1. Gd2PtAs2 (P63/mmc): DFT (r2SCAN) formation enthalpy -1.49 eV atom⁻¹
2. orthorhombic PHF2 (No. 62): hybrid DFT (HSE06) calculated band gap 4.75 eV
3. trigonal Sm2O2Se (No. 164): DFT (PBE) ρ_calc 7.24 g cm⁻³, energy relative to the most stable decomposition products -97 meV per atom
4. tetragonal TmScPt4Sn2 (No. 123): DFT (PBE) volume 18.8 Å3/atom
5. KSmB4O8 (P21212): DFT (r2SCAN) ρ_calc 3.47 g cm⁻³, energy relative to the most stable decomposition products 45 meV per atom
6. tetragonal ZrNb2O6 (No. 136): DFT (PBE) bulk modulus 217 GPa
7. hexagonal YRu3B2 (No. 191): DFT (PBE) calculated band gap 0.00 eV; vs expt.: band gap = 0 eV (a metal, no gap)
8. tetragonal SrUF6 (No. 84): r²SCAN+rVV10 volume 15.1 Å3/atom
9. ScSn2NbO6 (Pc), share: 17: PBE0 with 17% exact exchange PBE0 band gap with 17% exact exchange 3.40 eV
10. triclinic Ra2BaUO6 (No. 1): DFT (r2SCAN) net spin moment 0.00 μ_B/atom
11. monoclinic Al2GeO5 (No. 15): DFT (r2SCAN) formation enthalpy -2.73 eV atom⁻¹
12. tetragonal Tl3CrCl5 (No. 140): DFT (PBE) net spin moment 0.00 μ_B/atom